Co7Al2 [P-3m1] by PET-OMat-S (machine-learned potential) (remark: without LO-TO splitting) → top zone-centre optical mode 351 cm-1
alpha-MnSO4 by r²SCAN (remark: without LO-TO splitting) → top zone-centre optical mode 1233 cm-1
Ti2WAl [P4/mmm] by GGA-PBEsol (remark: without LO-TO splitting) → top zone-centre optical mode 316 cm-1
CaPdCuGa2 [I-4m2] by PET-OMAD-S (machine-learned potential) (remark: without LO-TO splitting) → top zone-centre optical mode 226 cm-1
Pd3In2 [P-3m1] by GGA-PBEsol (remark: without LO-TO splitting) → top zone-centre optical mode 194 cm-1
Ti5Mo4Ir [P4/mmm] by GGA-PBEsol (remark: without LO-TO splitting) → top zone-centre optical mode 318 cm-1
TaRuCu4 [F-43m] by GGA-PBEsol (remark: without LO-TO splitting) → top zone-centre optical mode 405 cm-1
RbCrSe2O8 [P-3] by CHGNet 0.3.0 (machine-learned potential) (remark: without LO-TO splitting) → top zone-centre optical mode 848 cm-1
Gd2Ag2In [P4/mbm] by r²SCAN (remark: without LO-TO splitting) → top zone-centre optical mode 161 cm-1
Zr2MnIr2CuAl2 [P-4m2] by MACE-MPA-0 (machine-learned potential) (remark: without LO-TO splitting) → top zone-centre optical mode 283 cm-1
IrNi2Si4 [R-3m] by HSE (remark: without LO-TO splitting) → top zone-centre optical mode 393 cm-1
GaP [R-3m], +4.5% shear strain between [11-20] and [1-100] by GGA-PBEsol (remark: without LO-TO splitting) → top zone-centre optical mode 459 cm-1 [measured: unstrained GaP (zincblende, F-43m): highest zone-centre phonon = 365 cm⁻¹ (quoted experimental phonon frequency)]
Rb2K2HgP2 [R-3m] by PET-OMat-S (machine-learned potential) (remark: without LO-TO splitting) → top zone-centre optical mode 304 cm-1
NaCuBi2O2S2 [P-4m2] by MACE-MPA-0+D3(BJ) (machine-learned potential) (remark: without LO-TO splitting) → top zone-centre optical mode 443 cm-1
Rh3NiGa2 [P-3m1] by MACE-MPA-0 (machine-learned potential) (remark: without LO-TO splitting) → top zone-centre optical mode 206 cm-1
Na2BePbP2 [P3m1] by SevenNet-l3i5 (machine-learned potential) (remark: without LO-TO splitting) → top zone-centre optical mode 522 cm-1
Na4IrS4 [C2/m] by HSE (remark: not the ground state; without LO-TO splitting) → top zone-centre optical mode 403 cm-1
ScTaZn4 [P63mc] by PET-OMAD-S (machine-learned potential) (remark: without LO-TO splitting) → top zone-centre optical mode 295 cm-1
rhombohedral UCaO4 by r²SCAN (remark: without LO-TO splitting) → top zone-centre optical mode 691 cm-1 [measured: highest zone-centre phonon = 695 cm⁻¹ (powder, micro-Raman spectroscopy)]
YAgAl [Imm2] by GGA-PBEsol (remark: without LO-TO splitting) → top zone-centre optical mode 288 cm-1
Be3CdHg3S7 [R3m] by PET-OMAD-S (machine-learned potential) (remark: without LO-TO splitting) → top zone-centre optical mode 628 cm-1
In2Al4As3Bi3 [P3m1] by GGA-PBEsol (remark: without LO-TO splitting) → top zone-centre optical mode 343 cm-1
CrSi2 [Fddd] by GGA-PBEsol (remark: without LO-TO splitting) → top zone-centre optical mode 506 cm-1 [measured: CrSi2 (P6222): highest zone-centre phonon = 456 cm⁻¹ (the highest Raman-active mode, at 295 K, by Raman spectroscopy, on a single crystal)]
K2HgSiSe4 [I-42m] by GGA-PBEsol (remark: without LO-TO splitting) → top zone-centre optical mode 390 cm-1
LiCa2AgP2 [P-6m2] by SOGGA11 (remark: without LO-TO splitting) → top zone-centre optical mode 394 cm-1
Co5Mo3 [P4/mmm] by SevenNet-l3i5 (machine-learned potential) (remark: not the ground state; doubtful: it relaxed to a cell whose proportions differ from the given one's by over 8%; without LO-TO splitting) → top zone-centre optical mode 307 cm-1
Mn3As2O8 [P-1] by MACE-MPA-0 (machine-learned potential) (remark: not the ground state; without LO-TO splitting) → top zone-centre optical mode 794 cm-1
AsCl3 [R-3], under 6 GPa by DFT-LDA (remark: doubtful: it relaxed to a cell whose proportions differ from the given one's by over 8%; without LO-TO splitting) → top zone-centre optical mode 329 cm-1
Pt2Cu4Al9 [P-3m1] by SevenNet-0 (machine-learned potential) (remark: without LO-TO splitting) → top zone-centre optical mode 321 cm-1
Cr3Fe2Co2 [Cm] by PET-OMat-S (machine-learned potential) (remark: without LO-TO splitting) → top zone-centre optical mode 299 cm-1
Fe3CoPt2 [C2/m] by r²SCAN (remark: without LO-TO splitting) → top zone-centre optical mode 253 cm-1
Pd9AgBi2 [P4/mmm] by PET-MAD-S 1.6 (machine-learned potential) (remark: without LO-TO splitting) → top zone-centre optical mode 187 cm-1